Simulation summary

Crystal  Symmetry  Case  Functional  Remark  Result  observed
MnTiCa2O6  P4/mmm, #123  -  HSE03  not the ground state  net magnetic moment μ 0.30 μ_B/atom  -
2H-MnBaO3  P63/mmc, #194  biaxially strained by +2% in the (10-10) plane  GGA-PBEsol  not the ground state  mean atomic volume 13.9 Å3/atom  unstrained MnBaO3 (P63/mmc): volume 13.54 Å³/atom (diffraction)
Sn2MgBaO6  P4/mmm, #123  -  HSE06@PBE  -  theoretical minimum vertical band gap 3.037 eV  -
Ga4CaO7  C2/c, #15  biaxially strained by +2% in the (001) plane  PBE+D3  doubtful  hole effective mass (harmonic mean over directions) 1.717 m_e  -
InMnH3  R3m  -  HSEsol  -  net magnetic moment μ 0.19 μ_B/atom  -
HfZn2GeO6  R3, #146  under 4 GPa pressure  rev-vdW-DF2  doubtful  hole effective mass (harmonic mean over directions) 3.091 m_e  -
MoW2Nb2  C2/m, #12  (001)-plane biaxial strain: -3%, cell clamped out of plane  PET-OMAD-S (machine-learned potential)  -  E_strained − E_unstrained 49.22 meV/atom; average in-plane stress (tensile positive) -17.33 GPa  -
NbVO4  Pmma, #51  FM state  r2SCAN+rVV10  doubtful: it includes the strain energy of another functional's geometry  formation energy from the elements -2.71 eV atom⁻¹  -
Sc2Ge2Te5  P-3m1, #164  -  rVV10  -  hole effective mass (harmonic mean over directions) 0.703 m_e  -
AlFeBi2O6  P4/mmm, #123  under 1.5 GPa pressure  GGA-PBEsol  doubtful  highest spin moment of any atom 1.893 Bohr magnetons  -
AlGaAs2  Cm, #8  [100] axis strained uniaxially by +1.5%  GGA-PBEsol  -  mean atomic volume 23.2 Å3/atom  -
Ni5Pt3MnFe3  Pmmm, #47  -  LDA  doubtful: it includes the strain energy of another functional's geometry  formation energy from the elements -0.07 eV atom⁻¹  -
Sc2YN3  P-3m1, #164  biaxially strained by +2% in the (10-10) plane  CHGNet 0.3.0 (machine-learned potential)  -  mean atomic volume 12.9 Å3/atom  -
CdMg3O4  Pm-3m, #221  -  r²SCAN  -  mean atomic volume 10.6 Å3/atom  -
InC  Fm-3m, #225  -  GGA-PBEsol  -  mean atomic volume 13.5 Å3/atom  -
Ga3B3N5As  P3m1, #156  under 0.5 GPa pressure  r2SCAN+rVV10  -  mean atomic volume 10.0 Å3/atom  -
Pt4GeSi3  Pm, #6  at the lattice parameters of Ni4GeSi3  GGA-PBE  -  density of states N(E) averaged over approximately E_F ± 0.2 eV 0.211 states/eV per atom  -
Al2BiScO6  P4/mmm, #123  -  r²SCAN  -  electron effective mass 1.30 m_e  -
YMg  P-6m2, #187  -  PET-OMat-S (machine-learned potential)  -  elastic-constant Debye temperature T_D 235.5 K  -
alpha-Ti  P63/mmc, #194  -  GGA-PBE  -  density of states N(E) averaged over approximately E_F ± 0.2 eV 1.084 states/eV per atom; isotropic shear modulus μ (Hill approximation) 45.56 GPa; Young's modulus (Voigt–Reuss–Hill average) 120.4 GPa; stiffness matrix element C11 172.8 GPa; stiffness matrix element C12 85.26 GPa; stiffness matrix element C13 76.12 GPa  shear modulus 44 GPa (alpha, hcp, commercially pure), Young's modulus 116 GPa (hcp, 293 K), C11 160 GPa (α (hcp), single crystal, 298 K), C12 92 GPa (hcp), C13 66 GPa (single crystal)
InAl2P3  I-4m2  -  GW (G₀W₀@PBE)  -  theoretical VBM–CBM gap 2.22 eV  -
Mn2SSe  P-6m2, #187  [1-100] axis strained uniaxially by +2%  GGA-PBEsol  -  unit cell dimension a 3.566 Å; unit-cell parameter c 5.929 Å; ρ 5.680 g/cm3; average distance from each atom to its closest neighbor 2.494 Å; shortest Se–X distance (X in the first shell) 2.578 Å; distance from selenium to the furthest atom in its first coordination sphere 2.595 Å  -
Hf2Ni12P7  P-6  -  GGA-PBE  -  mean atomic volume 11.9 Å3/atom  -
cubic ZrC  -  -  GGA-PBEsol  doubtful  average distance from each atom to its closest neighbor 2.332 Å  -
NbTi2N2  R3m, #160  -  PET-OMAD-S (machine-learned potential)  -  lowest Γ-point phonon frequency excluding acoustic modes (imaginary reported as negative) 118.6 cm-1  -
YGa2N3  P-3m1  -  GGA-PBE  without LO-TO splitting  highest optical phonon frequency at Γ 597 cm-1  -
MoZrN2  P-6m2, #187  biaxially strained by -0.5% in the (0001) plane  GGA-PBEsol  -  out-of-plane strain ε_⊥ for the (0001) orientation 0.552 %  -
Mo2Se3Te  P3m1  +1.5% biaxial strain in the (0001) plane, other dimensions held  LDA  -  hole effective mass (harmonic mean over directions) 1.045 m_e; E_strained − E_unstrained 5.888 meV/atom; average in-plane stress (tensile positive) 3.154 GPa  -
ScNa3F2Cl4  I4/mmm, #139  -  rSCAN  -  theoretical minimum vertical band gap 5.069 eV  -
Ir7Cr4Ge6  Im-3m, #229  -  GGA-PBE  -  net magnetic moment μ 0.80 μ_B/atom  -
Pt2TaSe4Te2  C2/m, #12  at the lattice parameters of VPt2Se4Te2  rSCAN  -  theoretical VBM–CBM gap 0.00 eV  -
NiMn3N  Pm-3m, #221  -  GGA-PBE  -  density of states N(E) averaged over approximately E_F ± 0.2 eV 0.785 states/eV per atom; spin polarisation in the vicinity of the Fermi level 0.43 %; highest spin moment of any atom 2.747 Bohr magnetons  -